Simulation summary

| Formula | Space group | Case | Theory | Remark | Result | lab value |
|---|---|---|---|---|---|---|
| AlAsSiSe | P3m1 | - | HSE06+D3 | - | volume 24 Å³/atom | - |
| PbSnTe$_2$ | R3m, no. 160 | ε_[1$\bar{1}$00] = -1.2%, uniaxial | HSE | - | lowest optical phonon at the zone centre (negative if imaginary) 41.44 cm⁻¹ | - |
| Sc4Ga2N | I4/mmm | - | vdW-DF2 | - | density of states within about 0.2 eV of the Fermi level 0.625 states/eV per atom | - |
| CsTl$_2$BiF$_6$ | R3, no. 146 | - | r²SCAN | doubtful: two programs disagree under PBEsol | volume 22 Å³/atom | - |
| ordered InP$_{0.2}$As$_{0.4}$Sb$_{0.4}$ | C2/m, no. 12 | applied [001]–[010] shear of +2.25% | HSE | - | computed band gap 0.0 eV | - |
| K$_2$CdO$_2$ | I4/mmm, no. 139 | - | r2SCAN+rVV10 | - | volume 21 Å³/atom | K2CdO2 (Pbcn): volume = 19.20 Å³/atom (diffraction) |
| ZnV$_2$O$_6$ | Amm2, no. 38 | pressure: 2 GPa | r2SCAN+D3(BJ) | - | computed smallest direct gap 1.933 eV | ZnV2O6 (C2/m) at ambient pressure: smallest direct gap = 2.6 eV (powder, diffuse reflectance) |
| ordered In$_{0.2}$Al$_{0.8}$Sb | I$\bar{4}$, no. 82 | - | GGA-PBEsol | - | hole mass (harmonic mean over directions) 0.149 m_e; shear modulus (Hill average) 27.22 GPa; Young's modulus (Hill average) 69.43 GPa; elastic constant C11 82.26 GPa; elastic constant C12 33.09 GPa | - |
| SrCuRuGe$_2$ | I$\bar{4}$m2, no. 119 | - | HSE | - | lowest optical phonon at the zone centre (negative if imaginary) 120.8 cm⁻¹ | - |
| ordered In$_{0.5}$Al$_{0.25}$Ga$_{0.25}$P$_{0.75}$As$_{0.25}$ | Cm, no. 8 | +0.5% (010) biaxial strain | DD-r2SCANH | - | computed smallest direct gap 1.856 eV | - |
| InB$_4$P$_4$Sb | I$\bar{4}$, no. 82 | using the GaB$_4$P$_4$Sb cell parameters | vdW-DF-cx | - | computed band gap 1.1 eV | - |
| CsRbSn2O3 | R-3m | - | r²SCAN | without LO-TO splitting | highest zone-center phonon frequency 695 cm-1 | - |